Pb2SSe (space group P4/nmm)
functional: DFT (r2SCAN)
computed bandgap: 0.64 eV
lab value: PbS0.5Se0.5 (alloy, Fm-3m): band gap 0.33 eV (300 K)

RuIrBr6 (space group P-31m), neutral Br(i) center, 24-atom cell, from the pure elements
functional: SevenNet-l3i5 (machine-learned potential)
remark: doubtful: it includes the strain energy of another functional's geometry
energy of formation: 1.95 eV

TaGeC2 (space group P63mc), (10-10) surface, 14.1 Å film
functional: DFT (LDA)
surface energy per unit area: 1.89 J m⁻²

Pb2HfTiO6 (space group P4mm), Sb substituting for Pb, 1 in 8
functional: r2SCAN+rVV10
remark: doubtful: it includes the strain energy of another functional's geometry
energy of substitution: 2.12 eV